Calculated properties

Bi2WO6 (bismuth tungstate) (Cmce), uniaxial [001] strain of -1% by GGA-PBE -> computed band gap Eg 0.71 eV
TiTaN2O (Fmmm) by optB88-vdW -> computed band gap Eg 0.00 eV
Cd3ZnSe4 (Pm), at 4 GPa by HSE06@PBE -> computed band gap Eg 1.74 eV
Hg3S2Se (I-4m2) by SCAN -> computed band gap Eg 0.00 eV
ordered AlAs0.25P0.75 (P-43m) by GW (G0W0@PBE) -> computed band gap Eg 1.96 eV
nevskite (bismuth monoselenide), (0001) biaxial strain, ε = -3% by PBE+D3(BJ) -> computed band gap Eg 0.00 eV
MgZn2O3 (P3m1) by r²SCAN -> computed band gap Eg 1.76 eV [measured: MgZn2O3 (alloy, P63mc): band gap 3.99 eV (film, optical transmission)]
PbTiO2Te (P4/mmm) by PBE+U -> computed band gap Eg 0.00 eV